DFT-r2SCAN run on Na2TlPO4 (I-42m) finished: atomic volume = 14.5 Å³/atom
DFT-r2SCAN run on Fe3Pt2Ni intermetallic (C2/m) finished: atomic volume = 13.2 Å³/atom
DFT-r2SCAN run on chromium carbide Cr3C2 (Cmcm) finished: atomic volume = 8.9 Å³/atom; vs expt.: Cr3C2 (Pnma): volume = 8.98 Å³/atom (diffraction)
DFT-HSE06 run on LaSeCl (Pnma) finished: atomic volume = 25.2 Å³/atom
DFT-HSE06 run on lanthanum indium lead germanide La6InPbGe (P-6) finished: atomic volume = 32.8 Å³/atom
r²SCAN+D3(BJ) run on Ba3Sr2CaPd3Ag3 (C2) finished: atomic volume = 29.7 Å³/atom
DFT-r2SCAN run on Ta3Sn intermetallic (Pm-3n) finished: atomic volume = 18.5 Å³/atom; vs expt.: volume = 18.36 Å³/atom (diffraction)
DFT-r2SCAN run on Pb2Sn4ZnHgSe8 (C2/m) finished: atomic volume = 26.3 Å³/atom
DFT-PBEsol run on MgHgZn6S4Se4 (Fmm2) finished: atomic volume = 21.9 Å³/atom
SOGGA run on manganese aluminum gallium germanide Mn2AlGaGe2 (Imma) finished: atomic volume = 14.3 Å³/atom
SevenNet-l3i5 (machine-learned potential) run on Ga4Al2N3As3 (R3) finished: atomic volume = 16.8 Å³/atom
MEAM (force field) run on Cr2Co3Ni3 intermetallic (Fmmm) finished: atomic volume = 11.1 Å³/atom
PET-OMat-S (machine-learned potential) run on Y3FeAl3Sn2 intermetallic (P-62m) finished: atomic volume = 21.8 Å³/atom
SevenNet-l3i5 (machine-learned potential) run on magnesium beryllium cadmium selenide MgBe3Cd2Se6 (P1) finished: atomic volume = 22.6 Å³/atom
DFT-r2SCAN run on Ir3Ni4 intermetallic (I4/mmm) finished: atomic volume = 12.2 Å³/atom
DFT-r2SCAN run on calcium tin selenide Ca3SnSe4 (Pm-3m) finished: atomic volume = 26.5 Å³/atom
DFT-HSE06 run on rubidium sodium cadmium oxide RbNaCdO2 (C2/c) finished: atomic volume = 18.1 Å³/atom
DFT-r2SCAN run on Mn2Pt10AsP (I4/mmm) finished: atomic volume = 15.5 Å³/atom
DFT-r2SCAN run on MgPbS2 (R-3m) finished: atomic volume = 22.0 Å³/atom
DFT-HSE06 run on Mg5Se3STe (Cm) finished: atomic volume = 20.9 Å³/atom
DFT-PBEsol run on vanadium silicide V5Si (Cmmm) finished: atomic volume = 12.9 Å³/atom
BEEF-vdW run on mercury zinc cadmium telluride Hg6ZnCdTe8 (P1) finished: atomic volume = 37.1 Å³/atom
PET-OMat-S (machine-learned potential) run on Na4La2TcReN8 (C2) finished: atomic volume = 17.8 Å³/atom
DFT-r2SCAN run on ordered CdSe0.2Te0.8 (I-4) finished: atomic volume = 33.9 Å³/atom
r²SCAN+D3(BJ) run on ordered In0.5Ga0.5Te (P-3m1) finished: atomic volume = 33.2 Å³/atom
DFT-PBEsol run on InGa5Sb3BiAs2 (Pm) finished: atomic volume = 27.9 Å³/atom
DFT-HSE06 run on AlGa5PAs2Sb3 (Cm) finished: atomic volume = 25.3 Å³/atom
SevenNet-l3i5 (machine-learned potential) run on Ca3Pd4Sn2 intermetallic (C2/m) finished: atomic volume = 23.1 Å³/atom
SevenNet-0 (machine-learned potential) run on silver tin antimonide AgSnSb (F-43m) finished: atomic volume = 26.8 Å³/atom
DFT-PBEsol run on LaBiO2Te (P2_1/m) finished: atomic volume = 22.6 Å³/atom
vdW-DF-cx run on MgZrCo intermetallic (Cmcm) finished: atomic volume = 18.2 Å³/atom
DFT-r2SCAN run on BaPt4In6 (I-42m) finished: atomic volume = 23.0 Å³/atom